Computed values

- GaP (gallium(III) phosphide), (1 1 0)-oriented surface, film 11.7 angstroms in thickness: HSE06@PBE theoretical energy band gap 1.87 eV; vs expt.: bulk GaP (zinc-blende, F-43m): band gap 2.3 eV (indirect)
- Rb2KCrF6 [Fm-3m], (110) surface, 6.3 Å film: PW91 theoretical energy band gap 2.28 eV
- Hf3ZrS4Se4 [Pm], sheet, 1 layer: rSCAN theoretical energy band gap 0.91 eV
- B2NSb [P3m1, #156]: HSE06 hybrid DFT theoretical energy band gap 0.00 eV
- zincblende zinc(II) sulfide(1 1 0) slab [F-43m, #216], film 15.2 angstroms in thickness: r2SCAN+D3(BJ) theoretical energy band gap 2.93 eV; vs expt.: bulk ZnS (sphalerite, F-43m): band gap 3.6 eV (at Γ)
- GaN (gallium(III) nitride), (10-10)-oriented slab, ~14 Å thick, outermost Ga replaced by In: HSE06@PBE theoretical energy band gap 1.58 eV
- InAl2BSb4(11-20) slab [R3m, #160], film 4.2 angstroms in thickness: r2SCAN meta-GGA theoretical energy band gap 1.50 eV
- ordered AlP0.2As0.8(1 0 0) slab [I-4, #82], film 4.5 angstroms in thickness: HSE06@PBE theoretical energy band gap 1.27 eV
- CdHg2S3(11-20) slab [P3m1, #156], film 4.2 angstroms in thickness: DFT (PBE) theoretical energy band gap 1.47 eV
- rocksalt lead(II) selenide: r2SCAN meta-GGA theoretical energy band gap 0.68 eV; vs expt.: band gap 0.27 eV (approximate)
- ScTlS2 [P6_3/mmc, #194]: HSE06 hybrid DFT theoretical energy band gap 1.46 eV; vs expt.: band gap 1.51 eV (optical)
- K5Ba2Sb3, (100)-oriented slab, thickness ≈ 9 Å, indices referred to the ordered cell, Na substituted for the outermost K: DFT-LDA theoretical energy band gap 0.00 eV
- MnP-type palladium monosilicide(1 0 0) slab [Pnma, #62], film 13.9 angstroms in thickness: DFT (PBEsol) theoretical energy band gap 0.00 eV; vs expt.: bulk PdSi (B31, Pnma): band gap 0 eV (a metal, no gap)
- VZr2NbO8 [I-4]: DFT (PBEsol) theoretical energy band gap 0.00 eV
- LaSO(1 1 0) slab [Cmce, #64], film 8.0 angstroms in thickness: HSE06@PBE theoretical energy band gap 2.98 eV; vs expt.: LaSO (Cmce): optical gap 2.56 eV (the onset of absorption within the sulphur pairs, at an unstated temperature, by diffuse reflectance, on a powder)
- Al2AsI [Cm, #8]: DFT-LDA theoretical energy band gap 0.00 eV